Simulation summary

rhombohedral MgSiO₃ (No. 161) by r2SCAN+rVV10 (remark: doubtful: it includes the strain energy of another functional's geometry) => heat of formation -2.97 eV atom⁻¹; vs experiment: MgSiO3 (I): formation enthalpy -1548.9 kJ/mol (298.15 K, HF solution calorimetry)
tetragonal Na₂CuInP₂ (No. 115) by LDA (remark: doubtful: it includes the strain energy of another functional's geometry) => heat of formation -0.26 eV atom⁻¹
spinel CdIn₂O₄ (No. 227) by PBEsol => heat of formation -1.55 eV atom⁻¹
Zr3CuPd3Si2 (P-62m) by PBEsol => heat of formation -0.87 eV atom⁻¹
orthorhombic SnGeSi₄ (No. 44) by PBEsol => heat of formation 0.09 eV atom⁻¹
Li2CuAuO2 (Fmmm) by PBEsol => heat of formation -1.13 eV atom⁻¹
HgB2CSi (Pmn21) by PET-MAD-S 1.6 (machine-learned potential) => heat of formation 0.41 eV atom⁻¹
hexagonal TaVWN₃ (No. 174) by r2SCAN => heat of formation -0.98 eV atom⁻¹
WMo6 (R-3) by SevenNet-0 (machine-learned potential) => heat of formation -0.01 eV atom⁻¹
orthorhombic ZrTiO₄ (No. 31) by PBE => heat of formation -3.18 eV atom⁻¹; vs experiment: ZrTiO4 (Pbcn): formation enthalpy -2024.1 kJ/mol, or -3.4964 eV/atom (298 K)
α-SnO (No. 129) by PBE+D3(BJ) => heat of formation -1.35 eV atom⁻¹; vs experiment: formation enthalpy -280.7 kJ/mol (298 K)
orthorhombic Hf₃CN₂ (No. 71) by MACE-MPA-0 (machine-learned potential) => heat of formation -1.62 eV atom⁻¹
trigonal Hg₂SSe (No. 156) by PBE (remark: doubtful) => heat of formation -0.21 eV atom⁻¹
monoclinic SiO₂ (No. 4) by PBE => heat of formation -2.69 eV atom⁻¹; vs experiment: SiO2 (alpha, P3121): formation enthalpy -910.94 kJ/mol (298 K)
tetragonal HfCoNiSi₂ (No. 119) by r2SCAN => heat of formation -0.73 eV atom⁻¹
orthorhombic CdHgIr₂O₆ (No. 38) by MACE-MPA-0 (machine-learned potential) => heat of formation -0.77 eV atom⁻¹
monoclinic CdMg₂O₃ (No. 8) by RPBE => heat of formation -1.99 eV atom⁻¹
MgSn₃O₄, isolated sheet by SCAN => heat of formation -1.64 eV atom⁻¹
trigonal MgCd₂Hg₃Te₆ (No. 156) by r2SCAN => heat of formation -0.46 eV atom⁻¹
monoclinic WMoSe₄ (No. 12) by MACE-MPA-0 (machine-learned potential) (remark: doubtful: it includes the strain energy of another functional's geometry) => heat of formation -0.58 eV atom⁻¹
GeTe (P4/nmm) by WC (remark: doubtful: it includes the strain energy of another functional's geometry) => heat of formation -0.10 eV atom⁻¹; vs experiment: GeTe (R3m): formation enthalpy -49.5 kJ/mol, or -0.2565 eV/atom (powder, 298 K)
tetragonal SnGe₃S₈ (No. 121) by PET-OMat-S+D3(BJ) (machine-learned potential) => heat of formation -0.41 eV atom⁻¹
trigonal TiNbC (No. 156) by PET-MAD-S 1.6 (machine-learned potential) => heat of formation -0.73 eV atom⁻¹
monoclinic In₃AlGa₂Zn₃O₁₂ (No. 8) by PBE => heat of formation -1.77 eV atom⁻¹
monoclinic Na₂LiRh₃O₆ (No. 12) by PBEsol (remark: doubtful: it includes the strain energy of another functional's geometry) => heat of formation -1.23 eV atom⁻¹
rhombohedral WSSe (No. 160) by PET-OMAD-S+D3(BJ) (machine-learned potential) => heat of formation -0.80 eV atom⁻¹
orthorhombic MgZn₂Te₃ (No. 44) by PBEsol => heat of formation -0.53 eV atom⁻¹
rhombohedral MgGeTi₂O₆ (No. 146) by r2SCAN (remark: doubtful: it includes the strain energy of another functional's geometry) => heat of formation -2.77 eV atom⁻¹
orthorhombic MgSiN2 (Pna21) by PBEsol => heat of formation -1.32 eV atom⁻¹
rhombohedral Sn₅Si₃Ge₂ (No. 160) by PBEsol => heat of formation 0.16 eV atom⁻¹
triclinic In₄B₂As₃P₃ (No. 1) by LDA (remark: doubtful: it includes the strain energy of another functional's geometry) => heat of formation -0.05 eV atom⁻¹
alpha-CaF₂ by SCAN (remark: doubtful: it includes the strain energy of another functional's geometry) => heat of formation -4.23 eV atom⁻¹; vs experiment: formation enthalpy -1219.6 kJ/mol, or -4.2134 eV/atom (fluorite, 298 K)